DFT-HSE06 predicts that PbScAlSnO6 (space group R3) has a calculated energy band gap of 3.60 eV. PBE+D4 predicts that the (11-20) surface plane of ordered Mg0.5Zn0.5Se (space group P3m1) (6.1 Å thin film) has a calculated energy band gap of 2.53 eV. DFT-PBE gives Au replacing Zn (Au_Zn) in BeZnO2 (space group I-42d) (substitution level 1/10) a net magnetic moment of the simulation cell (spin only) of 1 μB and a highest spin moment of any atom of 0.345 μB. DFT-PBEsol gives the (11-20) surface of Mg3ZnO4 (space group R-3m) (7.5 Å film) a calculated minimum direct band gap of 1.333 eV. optB88-vdW predicts that a 2D sheet of HfSnZr2O8 has an electron affinity (EA) of 5.71 eV. DFT-PBE predicts that a neutral Ga vacancy (next to 8 Ga, 3 Nb and 1 Ta) in TaNbGa6 (space group C2/m) (24-atom cell, from the pure elements) has a defect formation enthalpy ΔH_f of 1.12 eV. DFT-PBE gives Al replacing Si (Al_Si) in disilicon dinitride oxide (space group Cmc2_1) (substitution level 1/12) a unit-cell parameter a of 9.036 Å, a unit-cell edge length b of 5.573 Å, a length of lattice vector c of 4.936 Å, an average nearest-neighbor distance at the 4-coordinate dopant site of 1.824 Å and a change in average atomic volume of 2.075 %. LAK gives a 2D sheet of silver nitrite (space group Imm2) (3L) a calculated energy band gap of 0.91 eV. DFT-PBEsol predicts that La substituting for Y in YCu (space group Pm-3m) (6.25% La) has a unit-cell parameter a of 3.433 Å, an average nearest-neighbor distance at the 8-coordinate dopant site of 3.040 Å and a change in average atomic volume of 0.821 %. PBE+D3(BJ) gives the (010) surface plane of AuAg (space group Pmmn) (8.1 Å thin film) (remark: doubtful: it includes the strain energy of another functional's geometry) a γ_surf of 1.53 J/m^2. DFT-r2SCAN gives LaZn3PbSi (space group P63/mmc) an atomic volume of 21.1 Å³ per atom. rev-vdW-DF2 predicts that S (space group Pbam) has an atomic volume of 20.6 Å³ per atom. Measurements on S (Fddd) find a volume of 25.32 Å³/atom (diffraction). DFT-HSE06 predicts that germanium dioxide (space group P4_32_12) has a calculated minimum direct band gap of 5.115 eV. In experiments on GeO2 (rutile, P42/mnm), the band gap is 4.68 eV. PET-OMat-S (machine-learned potential) gives Ti4Fe8SnC3 (space group Pm-3m) a maximum zone-centre phonon frequency ω_max of the modelled cell of 398.1 cm^-1. optB88-vdW gives WMo2S3Se3 (space group Cm) an orientationally averaged effective hole mass (harmonic average) of 0.768 m_0. DFT-r2SCAN predicts that the (11-20) surface plane of PdTeSe (space group P3m1) (7.9 Å thin film) has a ⟨d_NN⟩ of 2.578 Å, a slab thickness between the outermost nuclei of 6.344 Å and a minimum atomic pair distance r_min of 2.541 Å.